formula & space group & system & method & remark & result & measured \\
\hline
monoclinic Ca4H6BrCl & No. 12 & +1.5% biaxial strain in the (010) plane, other dimensions held & r2SCAN+D3(BJ) & - & theoretical band gap Eg 2.11 eV & - \\
Ca4MgS5 & Immm & - & DFT (PBEsol) & - & bulk elastic modulus 64 GPa & - \\
tetragonal HfMo2VC4 & No. 123 & - & PET-MAD-S 1.6 (machine-learned potential) & - & VRH shear modulus G 121.5 GPa; Hill-averaged Young's modulus 319.0 GPa; single-crystal elastic constant C11 589.2 GPa; single-crystal elastic constant C12 121.0 GPa; single-crystal elastic constant C13 137.7 GPa; single-crystal elastic constant C33 585.6 GPa & - \\
rhombohedral LaPt2Ga & No. 166 & - & r2SCAN meta-GGA & - & ab-plane ρ × λ 9.937 10⁻¹⁶ Ω m²; bulk resistivity × MFP, c direction 15.31 10⁻¹⁶ Ω m² & - \\
tetragonal ordered Sn0.25Ge0.75Se2 & No. 81 & - & DFT (PBEsol) & - & single-crystal elastic constant C13 19.47 GPa; single-crystal elastic constant C33 33.70 GPa; single-crystal elastic constant C44 17.98 GPa; VRH Poisson's ratio 0.252; longitudinal sound velocity vl (polycrystalline) 2.492 km s⁻¹; aggregate shear-wave velocity VS 1.435 km s⁻¹ & - \\
trigonal Cd3Cu3S2Se4 & No. 164 & - & DFT-LDA & doubtful: it includes the strain energy of another functional's geometry & E_f -0.29 eV atom⁻¹ & - \\
rhombohedral CuInTe2 (copper indium telluride) & No. 160 & - & PET-MAD-S 1.6 (machine-learned potential) & - & volume 30.1 Å3/atom & CuInTe2 (I-42d): volume = 29.33 Å³/atom (diffraction) \\
triclinic SrGaB2S3O3 & No. 1 & - & DFT (PBEsol) & - & bulk elastic modulus 71 GPa & - \\
trigonal Zr4In2BN & No. 164 & - & DFT (PBEsol) & - & lowest q = 0 optical phonon frequency ν_opt (minus sign if imaginary) 60.88 cm^-1; phonon resistivity ρph perpendicular to c at T = 300 K 25.44 uOhm cm; ρc (phonon-limited, 300 K) 75.31 uOhm cm; e-ph coupling constant 0.301; conduction-electron mean free path at 300 K 6.530 nm & - \\
LaAlSe2 & P21/m & - & DFT (PBEsol) & - & E_f -1.35 eV atom⁻¹ & - \\
rhombohedral CsPbI3 (cesium lead triiodide) & No. 167 & - & r2SCAN meta-GGA & - & theoretical band gap Eg 2.03 eV & - \\
monoclinic Au10InSn & No. 12 & - & DFT (PBEsol) & - & volume 17.8 Å3/atom & - \\